Calculated properties

When Ga₃In₂P₂Sb₃ in R3m, no. 160 is calculated with PET-MAD-S 1.6 (machine-learned potential), the Voigt–Reuss–Hill shear modulus is 28.51 GPa, the Young's modulus (Voigt–Reuss–Hill average) is 72.51 GPa, the C11 is 92.51 GPa, the C12 is 32.18 GPa, the C13 is 29.46 GPa and the C33 is 110.2 GPa.
When CuSrSb in P4/nmm, no. 129 is calculated with DFT (PBEsol) (remark: doubtful: differences from other cells or methods may come from unequal k-meshes, smearings or other settings), the Voigt–Reuss–Hill shear modulus is 28.71 GPa, the Young's modulus (Voigt–Reuss–Hill average) is 72.54 GPa, the C11 is 94.04 GPa, the C12 is 26.73 GPa, the C13 is 34.27 GPa and the C33 is 81.33 GPa. Experiment gives CuSrSb (P63/mmc) a shear modulus of 35 GPa (polycrystal, 99% dense, 295 K, sing-around ultrasonics) and a Young's modulus of 85 GPa (polycrystal, 99% dense, 295 K, sing-around ultrasonics).
We ran DFT (PBEsol) on OsCsF₆ in R3̄m, no. 166 and found that its Voigt–Reuss–Hill shear modulus is 5.94 GPa, its Young's modulus (Voigt–Reuss–Hill average) is 15.72 GPa, its C11 is 28.87 GPa, its C12 is 11.77 GPa, its C13 is 5.86 GPa and its C33 is 28.75 GPa.
When In4AlP2As3 in R3m is calculated with MACE-MPA-0 (machine-learned potential), the Voigt–Reuss–Hill shear modulus is 24.96 GPa, the Young's modulus (Voigt–Reuss–Hill average) is 66.14 GPa, the C11 is 104.1 GPa, the C12 is 46.77 GPa, the C13 is 37.72 GPa and the C33 is 113.6 GPa.
We ran PET-MAD-S 1.6 (machine-learned potential) on Bi in I4/mmm, no. 139 and found that its Voigt–Reuss–Hill shear modulus is 10.94 GPa, its Young's modulus (Voigt–Reuss–Hill average) is 30.82 GPa, its C11 is 63.02 GPa, its C12 is 52.00 GPa, its C13 is 54.19 GPa and its C33 is 60.96 GPa. Experimentally, Bi (R-3m) has a shear modulus of 12 GPa and a Young's modulus of 31.7 GPa (298 K).
We ran r2SCAN meta-GGA on TiGeO4 in Cmmm (on the lattice of SnGeO4) and found that its Voigt–Reuss–Hill shear modulus is 113.7 GPa, its Young's modulus (Voigt–Reuss–Hill average) is 277.9 GPa, its Poisson's ratio νH in the Hill approximation is 0.222, its polycrystalline P-wave velocity is 8.171 km/s and its S-wave velocity of the polycrystalline material is 4.886 km/s.
When Pb4SiGe3 in R3m is calculated with SevenNet-l3i5 (machine-learned potential) (remark: doubtful: it relaxed to a cell whose proportions differ from the given one's by over 8%), the Voigt–Reuss–Hill shear modulus is 5.65 GPa, the Young's modulus (Voigt–Reuss–Hill average) is 16.26 GPa, the C11 is 51.66 GPa, the C12 is 36.47 GPa, the C13 is 41.58 GPa and the C33 is 68.45 GPa.
We ran PET-MAD-S 1.6 (machine-learned potential) on Mg₄SSe₂Te in R3m, no. 160 and found that its Voigt–Reuss–Hill shear modulus is 17.70 GPa, its Young's modulus (Voigt–Reuss–Hill average) is 47.06 GPa, its C11 is 74.15 GPa, its C12 is 33.39 GPa, its C13 is 29.23 GPa and its C33 is 81.09 GPa.
When CaBaTe₂ in P4/mmm, no. 123 (on the lattice of BaSrTe2) is calculated with DFT (PBEsol), the Voigt–Reuss–Hill shear modulus is 18.09 GPa, the Young's modulus (Voigt–Reuss–Hill average) is 44.64 GPa, the C11 is 50.86 GPa, the C12 is 24.03 GPa and the C13 is 9.06 GPa.
When BaSiAs2O8 in C2/m is calculated with SevenNet-0 (machine-learned potential), the Voigt–Reuss–Hill shear modulus is 41.04 GPa, the Young's modulus (Voigt–Reuss–Hill average) is 101.9 GPa, the Poisson's ratio νH in the Hill approximation is 0.241, the polycrystalline P-wave velocity is 5.245 km/s, the S-wave velocity of the polycrystalline material is 3.063 km/s and the Debye temperature from elastic constants is 419.4 K.
When BiYRbH in R3m, no. 160 is calculated with PET-OMAD-S (machine-learned potential), the Voigt–Reuss–Hill shear modulus is 7.56 GPa, the Young's modulus (Voigt–Reuss–Hill average) is 19.45 GPa, the C11 is 26.82 GPa, the C12 is 11.83 GPa, the C13 is 7.86 GPa and the C33 is 28.23 GPa.
We ran PET-OMat-S (machine-learned potential) on GaCu₂AuS₄ in I4̄2m, no. 121 and found that its Voigt–Reuss–Hill shear modulus is 17.04 GPa, its Young's modulus (Voigt–Reuss–Hill average) is 47.56 GPa, its C11 is 88.61 GPa, its C12 is 74.89 GPa, its C13 is 68.16 GPa and its C33 is 85.45 GPa.